{"compound": "triclinic AgBiP₂S₆", "space_group": "P1̄, no. 2", "method": "r2SCAN+rVV10", "computed energy gap [eV]": 1.35, "measured": "band gap 1.7 eV (powder, 295 K, diffuse reflectance)"}
{"compound": "barite-type BaSeO₄", "method": "evGW0", "computed energy gap [eV]": 7.92}
{"compound": "orthorhombic CsTmZnTe₃", "space_group": "Cmcm, no. 63", "method": "DFT-HSE06", "remark": "4f levels left out", "computed energy gap [eV]": 2.09}
{"compound": "orthorhombic Li₁₀BaMg₂", "space_group": "Fmmm, no. 69", "method": "r2SCAN+rVV10", "computed energy gap [eV]": 0.00}
{"compound": "orthorhombic CaLu₂S₄", "space_group": "Pnma, no. 62", "method": "DFT-HSE06", "computed energy gap [eV]": 2.44}
{"compound": "monoclinic Ca₄BiO(BO₃)₃", "space_group": "Cm, no. 8", "method": "DFT-HSE06", "computed energy gap [eV]": 4.27}
{"compound": "monoclinic Li₃CrV₂O₆", "space_group": "C2/m, no. 12", "method": "DFT-HSE06", "computed energy gap [eV]": 2.68}
{"compound": "rhombohedral Bi₂MgHfO₆", "space_group": "R3, no. 146", "method": "G0W0 with spin-orbit coupling", "computed energy gap [eV]": 4.06}
{"compound": "orthorhombic LaRh₅P₂", "space_group": "Immm, no. 71", "method": "DFT-r2SCAN", "computed energy gap [eV]": 0.00}
{"compound": "orthorhombic Ag₃B₅O₉", "space_group": "P2₁2₁2₁, no. 19", "method": "DFT-r2SCAN", "computed energy gap [eV]": 2.11}
{"compound": "orthorhombic Fe₂Co₅Ga", "space_group": "Pbam, no. 55", "method": "DFT-r2SCAN", "computed energy gap [eV]": 0.00}
{"compound": "Si2TeS", "space_group": "Pmc21", "method": "DFT-HSE06", "computed energy gap [eV]": 0.00}